Simulation summary

We ran PET-OMATPES, in a cluster expansion on structures that the potential relaxed and DFT didn't on Sr2Eu2Sb2O (I4/mmm) (pair: Eu Sr) and found that its order–disorder temperature T<sub>OD</sub> from a cluster expansion (CE) of ML-potential energies is 1114 K, its proportion of antisites at 1000 K predicted by a cluster expansion of machine learning interatomic potential energies is 17.6 % and its ordering energy from an MLIP-based cluster expansion is 38 meV per atom.

We ran r²SCAN on tetragonal Cu<sub>3</sub>YBa<sub>2</sub>O<sub>6</sub> (P4/mmm, tetragonal) and found that its formation enthalpy is -2.13 eV atom⁻¹.

When Tl2HgF6 (Cmmm) is calculated with r²SCAN, the magnetization M is 0.00 μB per atom.

When Pa6Rh16Si7 (Fm-3m) is calculated with r²SCAN, the crystal density is 11.59 g/cm3, the signed distance to the hull of all other phases (positive above) is 28 meV per atom, the E<sub>coh</sub> is 6.43 eV atom⁻¹ and the DOS at the Fermi level is 0.66 per eV per atom.

We ran GGA-PBE on the Hf-V-Al compound HfVAl (Cmcm, orthorhombic) and found that its formation enthalpy is -0.28 eV atom⁻¹.

When the strontium zirconium chloride Sr<sub>2</sub>ZrCl<sub>8</sub> (P-1, triclinic) is calculated with r²SCAN, the magnetization M is 0.00 μB per atom.

When CrAsO<sub>4</sub> (I4<sub>1</sub>md, tetragonal) (compare: structure) is calculated with PBEsol against the same structure, the PBEsol energy above the lower-energy polymorph reported for this attempt is -50 meV per atom.

When the cobalt carbide Co<sub>4</sub>C (Pm-3m, cubic) is calculated with r²SCAN, the magnetization M is 1.36 μB per atom.

When the mercury telluride HgTe (C2/c, monoclinic) is calculated with r²SCAN, the magnetization M is 0.00 μB per atom.

We ran r²SCAN on the Sc-Mn-Fe-Ir compound ScMn<sub>3</sub>FeIr<sub>5</sub> (I4<sub>1</sub>md, tetragonal) and found that its crystal density is 14.31 g/cm3, its signed distance to the hull of all other phases (positive above) is 91 meV per atom and its DOS at the Fermi level is 0.58 per eV per atom.

When the rubidium gold selenide RbAuSe (Pmma, orthorhombic) is calculated with HSE, the theoretical smallest direct gap is 2.07 eV.

When In2S3 (C2/m) is calculated with r²SCAN, the theoretical band gap is 0.92 eV. Experiment gives In2S3 (I41/amd) a band gap of 2.1 eV.

When hexagonal MoTe<sub>2</sub> is calculated with r2SCAN+rVV10, the crystal density is 7.57 g/cm3, the signed distance to the hull of all other phases (positive above) is -79 meV per atom and the E<sub>coh</sub> is 3.98 eV atom⁻¹. Experiment gives it a density of 7.7 g/cm³ and a cohesive energy of 4.05 eV per atom (heats of formation).

When the Nd-Ni-Ga compound NdNiGa<sub>2</sub> (Cmmm, orthorhombic) is calculated with GGA-PBE, the crystal density is 7.37 g/cm3, the signed distance to the hull of all other phases (positive above) is -28 meV per atom and the DOS at the Fermi level is 0.63 per eV per atom.

We ran r²SCAN on OsUPN (P4/nmm, tetragonal) and found that its crystal density is 12.66 g/cm3, its signed distance to the hull of all other phases (positive above) is -25 meV per atom, its E<sub>coh</sub> is 6.58 eV atom⁻¹ and its DOS at the Fermi level is 0.57 per eV per atom.

We ran HSE on the barium niobium oxide Ba<sub>3</sub>Nb<sub>4</sub>O<sub>12</sub> (P4/mmm, tetragonal) and found that its HSE06 band gap is 0.00 eV.

When the manganese thallium arsenide MnTlAs (P4/nmm, tetragonal) is calculated with r2SCAN+rVV10, the formation enthalpy is -0.29 eV atom⁻¹.

When the thorium iron phosphide ThFeP (I4<sub>1</sub>md, tetragonal) is calculated with r²SCAN, the formation enthalpy is -0.88 eV atom⁻¹.

When the thallium aluminum telluride TlAlTe<sub>2</sub> (I4/mcm, tetragonal) is calculated with r²SCAN, the formation enthalpy is -0.57 eV atom⁻¹.

We ran r²SCAN on the Ce-Tl compound Ce<sub>3</sub>Tl<sub>5</sub> (Cmcm, orthorhombic) and found that its crystal density is 10.24 g/cm3, its signed distance to the hull of all other phases (positive above) is -52 meV per atom, its E<sub>coh</sub> is 3.24 eV atom⁻¹ and its DOS at the Fermi level is 0.69 per eV per atom.

When NaTl2 (P6/mmm) is calculated with r²SCAN, the magnetization M is 0.00 μB per atom.

We ran r²SCAN on the sodium tin germanide NaSn<sub>3</sub>Ge<sub>2</sub> (P-42<sub>1</sub>m, tetragonal) and found that its theoretical band gap is 0.00 eV.

We ran r²SCAN on the manganese iron arsenide Mn<sub>2</sub>Fe<sub>5</sub>As<sub>4</sub> (P4mm, tetragonal) and found that its formation enthalpy is -0.18 eV atom⁻¹.

When ZrGeTe (P4/nmm, tetragonal) is calculated with GGA-PBE, the atomic volume is 22.1 Å³/atom. Measurements on it find a volume of 21.42 Å³/atom (diffraction).

When Li2Y3Mn2Te8 (R-3m) is calculated with GGA-PBE, the atomic volume is 32.4 Å³/atom.

We ran r²SCAN on the lanthanum gadolinium molybdenum oxide LaGdMoO<sub>6</sub> (C222, orthorhombic) and found that its theoretical smallest direct gap is 3.00 eV.

We ran GGA-PBE on KVS2 (I-42d) and found that its maximum local magnetic moment is 1.64 Bohr magnetons, its saturation magnetic polarisation J<sub>s</sub> is 0.22 T, its absolute value of the spin polarization at E<sub>F</sub> is 100 % and its min(E<sub>non</sub>-FM) − E<sub>FM</sub> is 64.7 meV per magnetic atom.

When the cesium potassium arsenide Cs<sub>2</sub>KAs (P2<sub>1</sub>/m, monoclinic) is calculated with r2SCAN+rVV10, the magnetization M is 0.00 μB per atom.

We ran GGA-PBE on the chromium arsenide Cr<sub>2</sub>As (P4/nmm, tetragonal) and found that its crystal density is 7.37 g/cm3, its signed distance to the hull of all other phases (positive above) is 87 meV per atom, its E<sub>coh</sub> is 3.79 eV atom⁻¹ and its DOS at the Fermi level is 0.72 per eV per atom. When it is measured, the density is 7.04 g/cm³ (tetragonal, 298 K).

We ran HSEsol on the cesium calcium tin bromide Cs<sub>2</sub>CaSnBr<sub>6</sub> (P2<sub>1</sub>/c, monoclinic) and found that its theoretical band gap is 3.86 eV.

When the lithium hafnium sulfide Li<sub>2</sub>HfS<sub>3</sub> (Immm, orthorhombic) is calculated with rev-vdW-DF2, the relative mass loss Δm/m<sub>0</sub> for the first S removal step is 11.1 %.

When Lu2WO6 (P2/c) is calculated with the Bethe-Salpeter equation (on r2SCAN's bands), the Bethe-Salpeter binding energy E<sub>b</sub> of the first singlet exciton is 1.019 eV, the energy of the first bright exciton relative to the lowest singlet exciton is 215 meV, the energy of the first non-dark singlet exciton relative to the lowest singlet is 5 meV, the total oscillator strength per unit volume of the lowest-energy bright exciton is 0.11 per nm³, the oscillator strength f of the lowest-energy bright exciton, maximized over light polarization is 0.3 per nm³ and the exciton singlet–triplet splitting is 270.8 meV.